1. rhombohedral Pt₂PdNi₅ [R3m], Co_Ni defect (site 4 of 5), x_Co = 5%: DFT-PBEsol electronic density of states near the Fermi level (within about 0.4 eV) 1.413 states/eV per atom, spin polarization around the Fermi energy -61.50 %, net μ_spin per cell 18.3 μ_B, maximum atom-resolved spin moment 1.963 μ_B
2. tetragonal BaMg₄Ge₃ [P4/mmm]: r2SCAN+SOC electronic density of states near the Fermi level (within about 0.4 eV) 0.134 states/eV per atom
3. rhombohedral ordered Sn₀.₂₅Ge₀.₇₅ [R3m]: r2SCAN+rVV10 electronic density of states near the Fermi level (within about 0.4 eV) 0.056 states/eV per atom
4. rhombohedral Al₃C [R3̄m], Ga_Al defect (12-fold site), site fraction 1/21: DFT-r2SCAN electronic density of states near the Fermi level (within about 0.4 eV) 0.226 states/eV per atom
5. tetragonal Sr₂Pd₅P₂ [P4/mmm], Ba_Sr defect (16-fold site), site fraction 1/8: DFT-r2SCAN electronic density of states near the Fermi level (within about 0.4 eV) 0.394 states/eV per atom
6. hexagonal Ta₃W₄N₇ [P6̄m2], C_N defect (site 4 of 4), x_C = 4.76%: DFT-HSE06 electronic density of states near the Fermi level (within about 0.4 eV) 0.326 states/eV per atom
7. rhombohedral Mg₃ZrCu₄ [R3̄m], Ti_Zr defect, site fraction 1/4: r2SCAN+SOC electronic density of states near the Fermi level (within about 0.4 eV) 0.428 states/eV per atom
8. hexagonal CaAg₄Al₆ [P6̄m2], Cd_Ag defect (9-fold site), site fraction 1/12: DFT-HSE06 electronic density of states near the Fermi level (within about 0.4 eV) 0.246 states/eV per atom
9. triclinic Ti₃Te₅ [P1̄], P_Te defect (site 4 of 5), site fraction 1/20: DFT (LDA) electronic density of states near the Fermi level (within about 0.4 eV) 0.716 states/eV per atom
10. Pt2Al3 [P-3m1], W substituting for Al (11-fold site), 1 in 27: DFT-PBEsol electronic density of states near the Fermi level (within about 0.4 eV) 0.239 states/eV per atom
11. orthorhombic CaNi₅Al₇ [Imm2], neutral Al_Ni defect (next to 6 Al and 4 Ni), supercell size: 26 atoms: MS0 electronic density of states near the Fermi level (within about 0.4 eV) 0.368 states/eV per atom
12. L21 NbCo₂Al: DFT-PBEsol electronic density of states near the Fermi level (within about 0.4 eV) 0.533 states/eV per atom, spin polarization around the Fermi energy 11.03 %, maximum atom-resolved spin moment 0.992 μ_B [lab value: ordered moment 0.67 μB (for Co)]
13. Ca3LaAl8 [R3m], neutral Ca vacancy (next to 12 Al, 1 Ca and 3 La), 48-atom cell: r2SCAN-L electronic density of states near the Fermi level (within about 0.4 eV) 0.520 states/eV per atom
14. tetragonal MgAu₅Bi [P4/mmm], Ag_Au defect (12-fold site), site fraction 1/20: DFT-PBEsol electronic density of states near the Fermi level (within about 0.4 eV) 0.350 states/eV per atom
15. ZrMn2Pd9 [P4/mmm], neutral Mn-on-Pd antisite (site 2 of 4), 24-atom cell: DFT-PBEsol electronic density of states near the Fermi level (within about 0.4 eV) 0.540 states/eV per atom, spin polarization around the Fermi energy 17.40 %, net μ_spin per cell 21.47 μ_B, maximum atom-resolved spin moment 3.994 μ_B
16. trigonal HfTaS₂Te₂ [P3m1], neutral Ta_Te defect (next to 3 Ta), supercell size: 24 atoms: r2SCAN+rVV10 electronic density of states near the Fermi level (within about 0.4 eV) 0.377 states/eV per atom
17. orthorhombic Pd₃In [Pmmn], Hg_In defect, site fraction 1/8: DFT-PBEsol electronic density of states near the Fermi level (within about 0.4 eV) 0.597 states/eV per atom
18. rhombohedral Sc₄Pt₃Ag [R3̄m]: DFT-r2SCAN electronic density of states near the Fermi level (within about 0.4 eV) 0.630 states/eV per atom
19. Pd2Sn2Te7Se [P1]: MS-B86bl electronic density of states near the Fermi level (within about 0.4 eV) 0.441 states/eV per atom
20. monoclinic FeCo₃B₄ [Pm]: MS-B86bl electronic density of states near the Fermi level (within about 0.4 eV) 0.476 states/eV per atom, spin polarization around the Fermi energy -22.02 %, maximum atom-resolved spin moment 1.354 μ_B
21. tetragonal MgSc₂Si₂ [P4/mbm], Nb_Sc defect, site fraction 1/12: mBEEF electronic density of states near the Fermi level (within about 0.4 eV) 0.343 states/eV per atom
22. PdIn [Pm-3m], Lu substituting for In, 1 in 16: DFT-PBEsol electronic density of states near the Fermi level (within about 0.4 eV) 0.349 states/eV per atom
23. cubic perovskite BaMoO3 [Pm-3m], Ce substituting for Ba, 12.5% Ce: rMS-RPBEl electronic density of states near the Fermi level (within about 0.4 eV) 0.624 states/eV per atom
24. tetragonal HfTe [P4/nmm], Mo_Hf defect, site fraction 1/16: r2SCAN+SOC electronic density of states near the Fermi level (within about 0.4 eV) 0.504 states/eV per atom